Computed values

K₅AgO₂Se (space group P4/mmm, no. 123) by PET-MAD-S 1.6 (machine-learned potential) => volume 28.2 Å³/atom
Sn3Ge3Se5Te (space group P4mm), +1.6% biaxial strain in the (001) plane by PET-OMat-S (machine-learned potential) => volume 27.4 Å³/atom
Ba5Ga5Sn (space group P-6m2) by DFT (PBEsol) => volume 30.2 Å³/atom
Mo3Cr3Ge2 (space group R32) by r2SCAN meta-GGA => volume 13.5 Å³/atom
Ni₂AuCuN (space group P4/mmm, no. 123) by PET-OMat-S (machine-learned potential) => volume 11.5 Å³/atom
NiPd2CuSn4 (space group C2/m) by r2SCAN meta-GGA => volume 18.9 Å³/atom
In₃Ga₃P₂As₄ (space group P3m1, no. 156) by PET-OMAD-S (machine-learned potential) => volume 24.6 Å³/atom
Ta₂WSnS₈ (space group Cm, no. 8) by rev-vdW-DF2 => volume 20.0 Å³/atom
Ga₂TeSe (space group P6₃mc, no. 186) by r2SCAN+D3(BJ) => volume 27.4 Å³/atom
WAlCu (space group I4mm) by PET-OMat-S (machine-learned potential) => volume 14.2 Å³/atom
FeAu₄PdSb (space group P4/mmm, no. 123) by MACE-MPA-0 (machine-learned potential) (remark: not the ground state) => volume 19.2 Å³/atom
In₃As₂Sb (space group P3̄m1, no. 164), uniaxial strain ε = -2.4% along [0001] by DFT (PBEsol) => volume 24.1 Å³/atom
Co₂RhNi₂Al₅ (space group Amm2, no. 38), +0.5% (010) biaxial strain by PET-OMat-S (machine-learned potential) => volume 12.3 Å³/atom
MgIn₂SnAs₄ (space group C2, no. 5) by PET-MAD-S 1.6 (machine-learned potential) => volume 28.1 Å³/atom
Hf₃Nb₃Pt₂ (space group Pmm2, no. 25) by HSE06 hybrid DFT => volume 18.2 Å³/atom
D019 WIr3 (space group P63/mmc) by r2SCAN meta-GGA => volume 14.5 Å³/atom [expt.: volume = 14.35 Å³/atom (diffraction)]
1T-TiTe₂ by vdW-DF3-opt1 => volume 26.1 Å³/atom [expt.: volume = 26.76 Å³/atom (diffraction)]
Zr₂HfPdSi₄ (space group Pm, no. 6), uniaxial strain ε = +1.2% along [100] by MACE-MPA-0 (machine-learned potential) => volume 17.0 Å³/atom
FeCo₂InN (space group P4/mmm, no. 123) by DFT (PBEsol) => volume 11.0 Å³/atom
BaLi₂HfSe₄ (space group I4̄2m, no. 121) by DFT (PBEsol) => volume 26.2 Å³/atom
Rh₂Al₂Si (space group P3̄m1, no. 164) by mBEEF => volume 14.5 Å³/atom
Hf₂Zr₂Se₇Te (space group Pm, no. 6), uniaxial strain ε = +0.75% along [100] by r2SCAN+D3(BJ) => volume 26.2 Å³/atom
FeSn4 (space group P4/mcc), +1% biaxial strain in the (001) plane by MACE-MPA-0 (machine-learned potential) => volume 23.7 Å³/atom
C₁₀H₆I₆N₂O₂ (space group P1̄, no. 2) by SevenNet-0+D3(BJ) (machine-learned potential) (remark: doubtful: it relaxed to a cell whose proportions differ from the given one's by over 8%) => volume 17.4 Å³/atom
YCo (space group P6₃/mmc, no. 194) by HSE06 hybrid DFT => volume 21.9 Å³/atom
Mn₃Ga (space group Pmm2, no. 25) by HSE06 hybrid DFT => volume 16.7 Å³/atom
LaPdCuZn (space group R3m) by DFT (PBEsol) => volume 19.4 Å³/atom
MgCdZn₂S₄ (space group I4̄2m, no. 121), +0.75% (001) biaxial strain by r2SCAN meta-GGA => volume 21.8 Å³/atom
MnFe₆Ni (space group Pmm2, no. 25) by r2SCAN meta-GGA => volume 11.9 Å³/atom
Pd₂ZrPb₃ (space group Fmm2, no. 42) by HSE06 hybrid DFT => volume 22.2 Å³/atom
MgC₂ (space group P4₂/mnm, no. 136) by DFT-LDA => volume 12.2 Å³/atom
Zr₂SnSSe₅ (space group Cm, no. 8) by BEEF-vdW => volume 28.5 Å³/atom